Calculated properties

Task: estimate the r²SCAN result for a (1 0 0)-oriented surface of Ti2MoAl3 in Cmmm (d_slab = 8.1 Å).
Answer: theoretical band gap 0.00 eV

Task: estimate the HSE12 result for a (11-20)-oriented surface of CsSrSbBr6 in P312 (d_slab = 11.4 Å) (remark: doubtful: the cells may differ in a second way, such as a distortion that only some of them made, so their differences needn't come from the stated change).
Answer: theoretical band gap 3.67 eV

Task: estimate the BEEF-vdW result for a (11-20)-oriented surface of KLiS in P6_3/mmc (d_slab = 6.2 Å).
Answer: theoretical band gap 1.84 eV

Q: What does HSE06 give for the (110) surface of Ge4SeTe3 in P2/c (10.4 Å film) (remark: doubtful: the cells may differ in a second way, such as a distortion that only some of them made, so their differences needn't come from the stated change)?
A: The theoretical band gap is 1.26 eV.

Q: What does WC give for a (11-20)-oriented surface of K6AsBi in P-6m2 (d_slab = 11.9 Å)?
A: The theoretical band gap is 0.23 eV.

Q: What does HSE06 give for BaSrPbGe in C2?
A: The theoretical band gap is 0.00 eV.

Experimentally, bulk CdCl2 (R-3m) has a band gap of 6.4 eV (single crystal, near-normal-incidence reflectance).
Q: What does vdW-DF-cx give for a two-dimensional (2D) nanosheet of CdCl2 (cadmium chloride) in R-3m (thickness of 5 layers)?
A: The theoretical band gap is 3.56 eV.

Q: What does HSE06 give for a two-dimensional (2D) nanosheet of WMo2O8 in P-3m1 (thickness of 2 layers)?
A: The theoretical band gap is 0.00 eV.

Task: estimate the HISS+SOC result for Tl2HgSnTe4 in I-42m.
Answer: theoretical band gap 0.82 eV

Task: estimate the r²SCAN result for a (1 1 0)-oriented surface of BaGeP2 in I-42d (d_slab = 5.1 Å).
Answer: theoretical band gap 1.39 eV

Task: estimate the LDA result for MgY2S3 in P-3m1.
Answer: theoretical band gap 0.00 eV

Q: What does HSE06 give for Zn4SiGe3O12 in R3?
A: The theoretical band gap is 4.14 eV.

Task: estimate the HISS+SOC result for Ag3I2ClBr6 in C2/m.
Answer: theoretical band gap 1.72 eV

Q: What does r²SCAN give for Ag2Cu3 in I4/mmm?
A: The theoretical band gap is 0.00 eV.

Q: What does HSE06 give for Cs4CaF5 in I4/m?
A: The theoretical band gap is 0.00 eV.

Task: estimate the r²SCAN result for a (111) film of VRu3 (about 9 Å thick, with Zn for the outermost Ru).
Answer: theoretical band gap 0.00 eV

Task: estimate the HSE06 result for a (0 0 1)-oriented surface of Ti3Zn2O in P4_132 (d_slab = 6.7 Å).
Answer: theoretical band gap 0.00 eV

Q: What does HSE06 give for PtAg2 in P2/m?
A: The theoretical band gap is 0.00 eV.

Task: estimate the r²SCAN result for a (11-20)-oriented film of CaLa2P (about 8 Å thick, orientation given in the ordered crystal's axes, with strontium in place of the outermost calcium).
Answer: theoretical band gap 0.00 eV

Q: What does HISS+SOC give for YHBrI in P-3m1?
A: The theoretical band gap is 4.21 eV.

Q: What does LDA give for CoPdNi2 in P4/mmm?
A: The theoretical band gap is 0.00 eV.

Task: estimate the HSE06 result for TiMo2SiC4 in P3m1.
Answer: theoretical band gap 0.00 eV

Task: estimate the HSE06 result for Y3Ge2Si2 in C2/m.
Answer: theoretical band gap 0.00 eV

Q: What does HSE06 give for a (11-20)-oriented surface of CaYSeS in R3m (d_slab = 4.0 Å)?
A: The theoretical band gap is 0.00 eV.

Q: What does SG4 give for GaGe2Sb in I-42d?
A: The theoretical band gap is 0.00 eV.

Q: What does HSE06+D3(BJ) give for Zr2Sn3S3Se7 in Cm?
A: The theoretical band gap is 0.61 eV.

Q: What does PBEsol give for a (1 1 0)-oriented surface of Co2CuAl2 in I4/mmm (d_slab = 6.0 Å)?
A: The theoretical band gap is 0.00 eV.

Task: estimate the HSE06 result for ordered Mg0.5Zn0.5Pb2SnSe2S2 in Pm.
Answer: theoretical band gap 0.72 eV

Task: estimate the HSE06 result for a (1 1 0)-oriented surface of La2AsSe in P4/mmm (d_slab = 12.1 Å).
Answer: theoretical band gap 0.00 eV

Q: What does HSE06 give for PbSn2ZnSe2S2 in P1?
A: The theoretical band gap is 1.16 eV.

Task: estimate the EV93 result for BeCdPb2As4 in C2.
Answer: theoretical band gap 0.00 eV

Q: What does HSE06 give for a (11-20)-oriented surface of ordered ZnS0.2Se0.6Te0.2 in R3m (d_slab = 6.0 Å)?
A: The theoretical band gap is 2.86 eV.